Computed values

DFT-PBE run on ZrSnSSe3, sheet, +2.4% uniaxial strain along a shortest lattice vector (remark: doubtful) finished: E_vac − EF = 6.1 eV
DFT-PBE run on LuPrSn6 (P4/mmm, #123), +1.6% (001) biaxial strain finished: DOS within ~0.2 eV of EF = 0.950 states/eV per atom, DOS spin polarization near EF = 45.16 %, maximum spin magnetic moment on a single atom = 2.112 Bohr magnetons, strain energy = 1.798 meV/atom, mean in-plane normal stress in the tension-positive convention = 0.899 GPa
DFT-PBEsol run on MgO (R-3m, #166), +1.5% (0001) biaxial strain finished: volume = 10 Å^3/atom; vs measured: unstrained MgO (Fm-3m): volume = 9.35 Å³/atom (300 K, diffraction)
DFT-PBEsol run on CoAgCu3 (I4mm, #107), +0.8% (001) biaxial strain finished: lattice constant a = 2.629 angstrom, lattice parameter c = 17.83 angstrom, density = 9.630 g cm⁻³, avg. NN distance rNN = 2.513 angstrom, shortest Ag–neighbor distance in the first coordination shell = 2.629 angstrom, longest Ag–X distance (X = first-shell neighbor) = 2.721 angstrom